DFT results

| Formula | Space group | System | expt. | Method | Remark | Result |
|---|---|---|---|---|---|---|
| Ga3P2As | P3m1 | - | - | HSE | - | calculated E$_{g}$ (direct) 2.141 eV |
| MoSTe$_{3}$W | P3m1 | - | - | rVV10 | - | cell parameter a 3.499 Å; unit-cell parameter c 13.78 Å; density 7.897 g/cm^3; mean nearest-neighbor separation 2.667 Å; shortest bond length from Te to its first coordination sphere 2.751 Å; longest Te bond length in the first coordination shell 2.767 Å |
| Pd2SeTe | P-6m2 | - | - | GGA-PBE | - | volume 20.4 A^3/atom |
| MgO (magnesium oxide) | - | - | - | PBE+D3 | - | m$_{e}$* 0.35 m_0 |
| BaO$_{6}$SrZr$_{2}$ | P4/mmm | ε_[001] = +1.6%, uniaxial | - | r²SCAN | doubtful | directionally averaged hole effective mass (harmonic mean) 1.319 m_0 |
| CoNiCu2 | Imm2 | +1.5% uniaxial strain along [001] | - | DFT-LDA | - | N(E) within ~0.2 eV of E$_{F}$ 1.116 states/eV per atom; mean Fermi velocity ⟨v$_{F}$⟩ 2.457 10⁵ m/s; spin polarisation near the Fermi level -69.56 %; largest atomic spin magnetic moment 1.630 μB |
| AuIn$_{3}$ | C2/m | biaxially strained by -0.75% in the (001) plane | - | GGA-PBEsol | doubtful | mean Fermi velocity ⟨v$_{F}$⟩ 9.620 10⁵ m/s; ΔE vs. the undeformed cell 0.532 meV atom⁻¹ |
| CaClF | P4/nmm | biaxially strained by +0.75% in the (001) plane | - | GGA-PBE | - | m$_{e}$* 0.70 m_0 |
| GaInN$_{2}$ | Cm | ε_[010] = +1%, uniaxial | - | GGA-PBE | - | directionally averaged hole effective mass (harmonic mean) 0.145 m_0; ΔE vs. the undeformed cell 0.802 meV atom⁻¹; uniaxial stress σ (positive in tension) 1.929 GPa |
| HfZrO$_{4}$ (HZO) | Cmmm | - | - | WC | - | calculated energy gap 3.66 eV |
| B20 cobalt monosilicide | P2$_{1}$3 | under +1.5% shear between [001] and [110] | unstrained CoSi (B20 cubic, P213): highest zone-centre phonon = 423.4 cm⁻¹ (single crystal, 40 K, inelastic neutron scattering) | GGA-PBE | without LO-TO splitting | ω$_{max}$(Γ) 427 cm^-1 |
| Ba$_{2}$FeLaO$_{6}$ | Fm$\bar{3}$m | - | - | PET-OMat-S (machine-learned potential) | - | frequency of the lowest Γ-point optical mode (negative values denote imaginary frequencies) 57.65 cm^-1 |
| LuScTi2O7 | C2/c | - | - | SevenNet-l3i5 (machine-learned potential) | - | bulk modulus B$_{0}$ 132 GPa |
| Co$_{6}$Fe$_{7}$Ni | P2/m | biaxially strained by -1% in the (001) plane | - | PET-OMat-S (machine-learned potential) | - | volume 11.4 A^3/atom |
| Ag$_{5}$Bi$_{2}$Cu | Pmm2 | - | - | GGA-PBE | - | N(E) within ~0.2 eV of E$_{F}$ 0.359 states/eV per atom |
| Ta3NbC4 | Fmmm | - | - | GGA-PBEsol | - | N(E) within ~0.4 eV of E$_{F}$ 0.320 states/eV per atom |
| SSb$_{4}$Te$_{5}$ | Pm | - | - | PET-OMAD-S+D3(BJ) (machine-learned potential) | without LO-TO splitting | ω$_{max}$(Γ) 209 cm^-1 |
| Li$_{4}$Mg$_{2}$SiSn | Cmm2 | - | - | MACE-MPA-0 (machine-learned potential) | - | volume 17.6 A^3/atom |
| AlCo$_{2}$W | Fm$\bar{3}$m | - | - | GGA-PBE | - | N(E) within ~0.2 eV of E$_{F}$ 1.044 states/eV per atom; mean Fermi velocity ⟨v$_{F}$⟩ 2.164 10⁵ m/s; spin polarisation near the Fermi level -36.14 %; largest atomic spin magnetic moment 0.948 μB |
| Li2AgSn | F-43m | - | - | GGA-PBE | without LO-TO splitting | ω$_{max}$(Γ) 322 cm^-1 |
| AgAl$_{3}$Cu$_{3}$Pt$_{5}$ | P2/m | biaxially strained by -1% in the (100) plane | - | EAM (force field) | doubtful: it relaxed to a cell whose proportions differ from the given one's by over 8% | volume 14.0 A^3/atom |
| Pb2Si3C3Sn2 | R3m | - | - | rev-vdW-DF2 | - | N(E) within ~0.2 eV of E$_{F}$ 0.311 states/eV per atom |
| ZrTaSi2 | P21/m | - | - | GGA-PBEsol | - | N(E) within ~0.2 eV of E$_{F}$ 0.458 states/eV per atom |
| Mo$_{2}$W | Fmmm | biaxially strained by -1% in the (100) plane | - | EAM (force field) | - | volume 15.6 A^3/atom |
| Sr2ZrPbO6 | Fm-3m | on the lattice of Ba2ZrPbO6 | - | optB88-vdW | - | directionally averaged hole effective mass (harmonic mean) 1.349 m_0 |
| AgAu$_{2}$Sb | P$\bar{6}$m2 | - | - | GGA-PBE | - | ΔH$_{f}$ 0.11 eV/atom |
| GeO$_{2}$Sn | P4/nmm | biaxially strained by +0.75% in the (001) plane | - | rVV10 | without LO-TO splitting | ω$_{max}$(Γ) 499 cm^-1 |
| RuRh | C2 | -0.5% biaxial strain in the (010) plane | - | GGA-PBEsol | - | volume 13.4 A^3/atom |
| westerveldite (iron arsenide) | - | biaxially strained by +1.5% in the (001) plane | unstrained FeAs (Pnma): volume = 13.81 Å³/atom (diffraction) | PET-OMat-S (machine-learned potential) | - | volume 13.6 A^3/atom |
| S$_{3}$Se$_{5}$W$_{4}$ | P3m1 | biaxially strained by -1% in the (0001) plane | - | r²SCAN+D3(BJ) | - | cell parameter a 3.215 Å; unit-cell parameter c 25.76 Å; density 8.830 g/cm^3; mean nearest-neighbor separation 2.473 Å; shortest bond length from S to its first coordination sphere 2.408 Å; longest S bond length in the first coordination shell 2.416 Å |
| F$_{4}$KMnTl | I4mm | - | - | GGA-PBEsol | - | ΔH$_{f}$ -2.21 eV/atom |
| AgAuHg$_{2}$ | Pmm2 | - | - | GGA-PBEsol | - | volume 18.8 A^3/atom |